First-principles data

Compound; Symmetry; Case; Functional; Remark; Result; expt.
Sc4Se3SCl4(001) slab; P2_1/m; -; r2SCAN+D4; -; ionization potential 6.42 eV; -
Y10Pt5Sb; P4/nbm; -; DFT (r2SCAN); -; computed band-gap energy 0.00 eV; -
high-temperature LaBO3; -; -; an estimate of Ce³⁺'s light (r2SCAN+U ΔSCF and a learned potential's force constants); -; "Ce(III) luminescence Stokes shift (est.) 0.21 eV; estimated spectral width of each of the two luminescence bands of trivalent cerium at 300 K 191 meV"; -
Ra2InPaO6(111) slab; Fm-3m; -; DFT (r2SCAN); -; E_surf 1.34 J/m2; -
LaNiGa; P4/nmm; -; DFT-PBEsol; -; average volume per atom 20.5 A^3/atom; LaNiGa (P21/c): volume 20.64 Å³/atom (diffraction)
Th7CoCu3Si9; P-6; -; DFT (r2SCAN); -; "ρ 8.48 g/cm^3; E_coh per atom 5.58 eV per atom; total DOS at the Fermi energy 0.77 per eV per atom"; -
Ba3Fe2TiO8; P4/mmm; -; r2SCAN+U; -; formation energy from the elements -2.71 eV per atom; -
ordered W0.5Mo0.5O3; P2_1/m; ion: H, by: interstitial, directions: 1; r2SCAN+U (on a learned potential's structures, which DFT didn't relax again where its forces were small, with any size correction from that potential's own relaxations); here with no correction for the supercell's size; hydrogen interstitial migration energy along the most favorable pathway 0.1 eV; -
orthorhombic BiSbSe3; Pnma; -; r2SCAN with spin-orbit coupling; -; bandgap computed using r2SCAN with SOC 0.79 eV; -
Fe3Te4; C2/c; -; DFT (r2SCAN); -; magnetization M 0.00 μB/atom; -
CsPt2Ga; I-42d; -; hybrid DFT (HSE06); -; computed band-gap energy 0.00 eV; -
Zn3FeO4; Pmn2_1; -; r2SCAN+U; -; computed smallest direct gap 0.16 eV; -
Cu6GeSi2S9; P1; -; DFT (r2SCAN); -; average volume per atom 17.7 A^3/atom; -
Pt8Zn; R-3; (0001) surface; DFT (r2SCAN); -; work function φ 5.57 eV; -
AgAuSe(11-1) slab; C2/m; -; DFT (r2SCAN); -; ionization potential 5.27 eV; -
PdGe64(0001) slab; R-3m; -; DFT (r2SCAN); -; E_surf 1.17 J/m2; -